First-principles data

1. ZnIn3PTe4 [#1]: DFT-r2SCAN (remark: without LO-TO splitting) top optical phonon 316 cm-1
2. beta-CuCNS [#186], -0.5% (10-10) biaxial strain: DFT-PBEsol volume 16.5 Å³/atom; vs observed: unstrained CuCNS (Pbca): volume 16.53 Å³/atom (diffraction)